Within GW (G₀W₀@PBE), 2H-lead iodide (P-3m1) (biaxially strained by -3.6% in the (0001) plane) is found to have a calculated lowest direct bandgap of 3.061 eV. In the lab, unstrained PbI2 (P-3m1) shows a band gap of 2.53 eV (low temperature, exciton energy plus binding energy, exciton spectroscopy).
Within LDA+SOC, B3P2Sb (P3m1) is found to have a calculated lowest direct bandgap of 1.446 eV.
Within HSE06@PBE, Zr2SbAs3S12 (Pm) is found to have a calculated lowest direct bandgap of 1.936 eV.
Within PBE+D3, B2NP (Cmm2) is found to have a calculated lowest direct bandgap of 1.062 eV.
ZrHfO4 (P-4m2) was studied in GW (G₀W₀@PBE), where its calculated lowest direct bandgap equals 5.923 eV.
KAlF4 (potassium tetrafluoroaluminate) (I-4m2) (shear strain of +1.5% between the [100] and [001] directions) was studied in HSE06+D3(BJ)-ATM, where its calculated lowest direct bandgap equals 8.611 eV.
SrCaSn2O6 (Fm-3m) was studied in revTPSS, where its calculated lowest direct bandgap equals 1.617 eV.
Within PBEsol, perovskite cesium cadmium fluoride (shear strain of +2.4% between the [001] and [110] directions) is found to have a calculated lowest direct bandgap of 3.946 eV.
Within HSE06@PBE, SnSi4C5 (P3m1) is found to have a calculated lowest direct bandgap of 3.513 eV.
ZrWO5 (I4mm) was studied in PBE0@PBE, where its calculated lowest direct bandgap equals 3.865 eV.
GeSi13 (R3m) (biaxially strained by +1.2% in the (0001) plane) was studied in PBEsol, where its calculated lowest direct bandgap equals 1.060 eV.
Within PBEsol, YSc4InN6 (Amm2) (+1.2% biaxial strain in the (001) plane) is found to have a calculated lowest direct bandgap of 0.995 eV.
Within PW91, ScInYN3 (P-3m1) (+1.5% biaxial strain in the (0001) plane, other dimensions held) is found to have a calculated lowest direct bandgap of 1.037 eV.
Within HSE06, SiSn (P63mc) is found to have a calculated lowest direct bandgap of 0.665 eV.
Pb2CaCl6 (I4/mmm) was studied in PBEsol, where its calculated lowest direct bandgap equals 2.340 eV.
ZnTe (P63mc) (+1% uniaxial strain along [0001], other dimensions held) was studied in LDA, where its calculated lowest direct bandgap equals 1.226 eV. As measured, unstrained ZnTe (cubic, F-43m) has a band gap of 2.2 eV (298 K).
Within GW (G₀W₀@PBEsol), zinc-blende indium phosphide (+2% biaxial strain in (001), no Poisson relaxation) is found to have a calculated lowest direct bandgap of 0.861 eV. Measurements on unstrained InP (cubic (-43m), F-43m) find a band gap of 1.35 eV.
BaSrZr2O6 (P4/mmm) was studied in B3LYP, where its calculated lowest direct bandgap equals 5.433 eV.
Sn2GeSiO8 (C2) (biaxially strained by +0.75% in the (100) plane) was studied in HSE06@PBE, where its calculated lowest direct bandgap equals 4.451 eV.
MgCdSSe (R3m) (under uniaxial strain of -2.4% in the [0001] direction) was studied in HSE06@PBE, where its calculated lowest direct bandgap equals 2.534 eV.
Within r2SCAN, In2Al3As5 (C2) (+2% biaxial strain in (001), no Poisson relaxation) is found to have a calculated lowest direct bandgap of 0.993 eV.
Within GW (G₀W₀@PBEsol), zinc-blende aluminum nitride (+2.25% biaxial strain in (111), no Poisson relaxation) is found to have a calculated lowest direct bandgap of 5.182 eV. Measurements on AlN (F-43m) find a smallest direct gap of 5.93 eV (film, spectroscopic ellipsometry).
Within PBE0@PBE, RuS2 (ruthenium disulfide) (Pnnm) is found to have a calculated lowest direct bandgap of 2.795 eV. When RuS2 (Pa-3) is measured, the smallest direct gap is 1.85 eV.
Within GW (G₀W₀@PBE), cubic hafnium oxide (Fm-3m) is found to have a calculated lowest direct bandgap of 5.330 eV. Experimentally, HfO2 (phase not stated) has a smallest direct gap of 5.9 eV.